{"formula": "calcium telluride (CaTe)", "sg": "P6₃/mmc", "case": "at 1.5 GPa, started as NiAs type", "xc": "QSGW", "theoretical Eg [eV]": 3.4, "observed": "CaTe (Fm-3m) at ambient pressure: optical gap = 4.1 eV"}
{"formula": "MgLa2", "sg": "I4/mmm", "xc": "vdW-DF3-opt2", "theoretical Eg [eV]": 0.0}
{"formula": "tantalum niobium nitride (TaNbN)", "sg": "P3̄m1", "xc": "DFT-HSE06", "theoretical Eg [eV]": 0.0}
{"formula": "Ru5Al", "sg": "P-62m", "case": "on the lattice of Cu5Al", "xc": "DFT-HSE06", "theoretical Eg [eV]": 0.0}